alpha-quartz O2Si [P3121, no. 152] (under biaxial strain of +0.5% in the (0001) plane) was studied in Tersoff (force field), where its volume equals 13.8 Å³ per atom. As measured, unstrained O2Si (P3221) has a volume of 12.55 Å³/atom (diffraction).
Within GGA-PBEsol, cubic Mg2S4Si [Fd-3m, no. 227] is found to have a volume of 18.5 Å³ per atom.
Within GFN1-xTB (tight binding), zincblende AlAs (-1.2% [110] uniaxial strain) is found to have a volume of 21.6 Å³ per atom. Experimentally, unstrained AlAs (F-43m) has a volume of 22.67 Å³/atom (diffraction).
rhombohedral KS2Y [R-3m, no. 166] was studied in LDA, where its volume equals 24.0 Å³ per atom. Measurements on it find a volume of 25.54 Å³/atom (293 K, diffraction).